DFT results

formula  space group  case  experiment  functional  result
monoclinic CdGeI₄  Pm, monoclinic  nanosheet, N = 3 layers  -  LAK  ionisation energy 5.9 eV
PtTe  R-3m  under +1% of biaxial strain in the (0001) plane  -  rev-vdW-DF2  DOS within ~0.4 eV of EF 0.483 states/eV per atom
orthorhombic germanium(II) sulfide  Pnma, orthorhombic  nanosheet, N = 2 layers  GeS (Pnma): band gap 1.6 eV (nanostructure, 60 layers, absorption edge)  GLLB-SC  calculated band gap Eg 2.7 eV
TaW  Pm-3m  (110) surface, 6.9 Å film  -  r²SCAN  calculated band gap Eg 0.0 eV
TiMoAl4  C2/m  -  -  PET-OMAD-S (machine-learned potential)  formation energy per atom -0.3 eV atom⁻¹
monoclinic zirconium orthogermanate  P2₁/c, monoclinic  -  ZrGeO4 (I41/a): volume 10.41 Å³/atom (diffraction)  vdW-DF-cx  mean atomic volume 10 Å3/atom
rhombohedral zinc silicon nitride  R3m, rhombohedral  Ge incorporated on the Si sublattice, 1 of 7 replaced  -  GGA-PBEsol  unit-cell edge length a 3.076 Å; unit-cell parameter c 15.53 Å; average distance from the dopant site to its nearest neighbor 1.762 Å; change in cell volume per atom 1.371 %
B2 cobalt monoaluminide(1 1 0)  Pm3̄m, cubic  thickness t = 12.0 Å  -  GGA-PBE  DOS within ~0.2 eV of EF 0.509 states/eV per atom